When auricupride (Cu3Au) is calculated with r2SCAN-L, the volume is 13.4 Å³/atom. In the lab, Cu3Au (Pm-3m) shows a volume of 13.08 Å³/atom (diffraction).
When La2Ir3RhGe4 in P-4m2 (at 5 GPa) is calculated with PBEsol, the volume is 17.8 Å³/atom.
We ran LDA on Na6CdSn2 in C2/m (at 6 GPa) and found that its volume is 21.6 Å³/atom.
We ran rVV10 on tetragonal Nb3MoRu2 in P4/mmm and found that its volume is 16.6 Å³/atom.
We ran HSE06+D3(BJ) on monoclinic C3H3IN2O3 in P21/m and found that its volume is 13.2 Å³/atom.
When hexagonal CsCdSb in P63mc is calculated with PBEsol+D3(BJ), the volume is 40.9 Å³/atom.
When trigonal Ga5Al3Te3Se5 in P3m1 (at 1 gigapascals) is calculated with r2SCAN+D3(BJ), the volume is 26.0 Å³/atom.
We ran r2SCAN+rVV10+SOC on C2H4O2SSe in Pc (at 3 GPa) and found that its volume is 10.1 Å³/atom. Measurements on C2H4O2SSe (Pc) at ambient pressure find a volume of 11.87 Å³/atom (173 K, diffraction).
We ran HSE06 on orthorhombic KAlSeTe in P2221 and found that its volume is 32.8 Å³/atom.
When tetragonal Zr2PtRu3Si4 in P-4m2 is calculated with PET-OMat-S (machine-learned potential), the volume is 15.9 Å³/atom.
When orthorhombic carbon disulfide (CS2) in Pbcn (at 1 gigapascals) is calculated with HSE06+D3, the volume is 25.4 Å³/atom.
When monoclinic Co2TaN3 in C2/m is calculated with r2SCAN, the volume is 9.0 Å³/atom.
When fcc copper is calculated with AM05, the volume is 11.2 Å³/atom. Measurements on it find a volume of 11.81 Å³/atom (diffraction).
When cubic xenon (Xe) in Fm-3m (at 4.5 gigapascals) is calculated with rVV10, the volume is 40.6 Å³/atom.
When trigonal InAl5P3Sb3 in P3m1 ((0001) in-plane biaxial strain of +0.8%) is calculated with r2SCAN, the volume is 25.9 Å³/atom.
When orthorhombic WCo5 in Cmmm is calculated with PBEsol, the volume is 10.9 Å³/atom.
When orthorhombic Hf2Zr2CrN5 in Immm (ferromagnetic (001) planes stacked antiferromagnetically) is calculated with PBEsol, the volume is 11.1 Å³/atom.
When rhombohedral BSiAsN4 in R3 is calculated with PET-OMat-S (machine-learned potential), the volume is 13.2 Å³/atom.
We ran PET-MAD-S 1.6 (machine-learned potential) on trigonal CaYLi2Sn2 in P-3m1 and found that its volume is 24.4 Å³/atom.
When orthorhombic Y2ScInN4 in Pmm2 is calculated with r2SCAN, the volume is 13.4 Å³/atom.
We ran r2SCAN+D3(BJ) on trigonal W2TaS2Se2Te2 in P3m1 and found that its volume is 21.9 Å³/atom.
When orthorhombic Y2GaAl4Si in Amm2 is calculated with r2SCAN, the volume is 19.0 Å³/atom.
When NiPtPdCu in F-43m is calculated with r2SCAN, the volume is 13.2 Å³/atom.
We ran PBEsol on rhombohedral HgCdSeTe in R3m and found that its volume is 31.5 Å³/atom.